| Compound | Space group | Case | Functional | Remark | Result | measured |
|---|---|---|---|---|---|---|
| AsCuPbS4 | I-4 | I-4-type order, 33% pairs of dissimilar atoms | SevenNet-0 (machine-learned potential) | - | energy measured from that of the I-4 ordering with an unlike-pair fraction of 100% 39.07 meV per atom | - |
| HfZrVS6 | P3m1 | +4.5% shear strain between [11-20] and [1-100] | MACE-MPA-0+D3(BJ) (machine-learned potential) | - | strain energy per atom 5.507 meV per atom; shear stress τ 2.324 GPa | - |
| AgNi2Pb | I4/mmm | - | DFT-LDA | - | atomic volume 14 Å3/atom | - |
| NaAg2PS4 | I-42m | - | DFT (PBEsol) | without LO-TO splitting | highest Γ-point phonon frequency 509 cm^-1 | - |
| Ag5Eu4Sr | P4/mmm | - | PET-OMat-S (machine-learned potential) | - | formation energy from the elements -0.3 eV per atom | - |
| AgNaVF6 | F-43m | - | LDA+U | - | atomic volume 16 Å3/atom | - |
| Cu2In2O2SSe | P4mm | with the lattice vectors of Cu2Bi2O2SSe | r²SCAN+D4 | - | electronic density of states near the Fermi level (within about 0.2 eV) 0.251 states/eV per atom | - |
| Au4HfScSi2 | Amm2 | - | HSE06 hybrid DFT | - | atomic volume 17 Å3/atom | - |
| TiSn3S6Se2 | C2 | at 1 GPa | r2SCAN meta-GGA | - | longest S bond length in the first coordination shell 2.610 Å; ΔV/V -2.217 % | - |
| CHf2N | C2/m | - | r2SCAN meta-GGA | doubtful: two programs disagree under PBEsol | reflectivity at 589 nm 42.41 %; Im(ñ) at 589 nm 1.683; Im(ñ) at 193 nm 1.798 | - |
| Ag2CuFrTe2 | C2/m | with the lattice vectors of FrAg2CuSe2 | DFT (PBEsol) | - | polycrystalline shear modulus in the Voigt-Reuss-Hill approximation 9.62 GPa; aggregate Young's modulus Y (VRH) 25.00 GPa; νH 0.300; polycrystalline longitudinal sound velocity 2.267 km/s; shear sound speed (polycrystalline) 1.212 km/s | - |
| MnSnSe4 | P2/m | spins up-down-up-down | rVV10 | - | electronic density of states near the Fermi level (within about 0.4 eV) 0.407 states/eV per atom; largest atomic spin magnetic moment 2.817 μ_B | - |
| HfNb2Cu | P4/mmm | - | RPA@PBEsol | doubtful: it includes the strain energy of another functional's geometry | formation energy from the elements 0.1 eV per atom | - |
| ordered Zn0.4Cd0.6S0.6Te0.4 | R3m | - | DFT (PBEsol) | - | formation energy from the elements -0.5 eV per atom | - |
| epsilon-I4Te | - | - | r²SCAN+D3(BJ) | - | atomic volume 43 Å3/atom | - |
| AuFeGa2Rh4 | P4/mmm | with the lattice vectors of FeRh4CuGa2 | PBEsol+DMFT | - | largest persistent d-electron local moment in the paramagnet 2.934 μ_B; maximum instantaneous local moment of a d shell 3.074 μ_B | - |
| ordered Sn0.25Ge0.125Si0.625 | Ima2 | - | r2SCAN meta-GGA | - | formation energy from the elements 0.1 eV per atom | - |
| Ti2TaVN2 | P4mm | -1% biaxial strain in the (100) plane | PET-OMat-S (machine-learned potential) | - | atomic volume 12 Å3/atom | - |
| MgPd4Au4 | I4/mmm | - | r2SCAN meta-GGA | - | atomic volume 16 Å3/atom | - |
| C26H12Br4GaS14 | P21/m | (001) plane strained biaxially by +1.6% | HSE03 | - | calculated band-gap energy 0.0 eV | - |
| S2Se3SnTeZn5 | Cm | - | r2SCAN meta-GGA | doubtful: it includes the strain energy of another functional's geometry | formation energy from the elements -0.5 eV per atom | - |
| ordered Mg0.5Zn0.5Al2Se4 | R3m | - | SOGGA | - | effective mass of electrons 0.12 m₀ | - |
| STaTe3Zr | P3m1 | (0001) plane strained biaxially by -3% | r²SCAN+D3(BJ) | - | atomic volume 26 Å3/atom | - |
| InOSc3 | Pm-3m | - | r2SCAN meta-GGA | - | electronic density of states near the Fermi level (within about 0.2 eV) 0.661 states/eV per atom; polycrystalline shear modulus in the Voigt-Reuss-Hill approximation 66.04 GPa; aggregate Young's modulus Y (VRH) 163.9 GPa; elastic stiffness coefficient c11 185.4 GPa; elastic stiffness coefficient c12 65.64 GPa; elastic stiffness coefficient c44 70.50 GPa | - |
| As4GeSTe6 | P-3m1 | - | rev-vdW-DF2 | - | effective mass of electrons 0.09 m₀ | - |
| B2CoFe | Amm2 | - | DFT (PBEsol) | - | atomic volume 8 Å3/atom | - |
| MgIn2HfO6 | R-3 | -1% uniaxial strain along [1-100] | optB88-vdW | - | effective mass of electrons 0.34 m₀ | - |
| Ag2CuIn | P3m1 | under 16 GPa | r2SCAN meta-GGA | - | ΔV/V -11.78 % | - |
| LiS | P63/mmc | - | WC | doubtful: it includes the strain energy of another functional's geometry | formation energy from the elements -1.0 eV per atom | - |
| Cu5Mn | Amm2 | - | DFT (PBEsol) | not the ground state | volumetric mass density 8.858 g/cm³; average distance from each atom to its closest neighbor 2.516 Å; unit-cell parameter a 4.169 Å; lattice parameter b 2.547 Å; lattice parameter c 13.16 Å; Cu-site bond length averaged over the 12 nearest neighbours 2.542 Å | - |
| 1T-HfSe2 | - | - | GW (G0W0 from PBEsol) | - | calculated min. direct gap 2.243 eV | smallest direct gap 2.02 eV (1T, reflectivity) |
| FeSmSn | P4/nmm | - | DFT (PBEsol) | - | atomic volume 23 Å3/atom | - |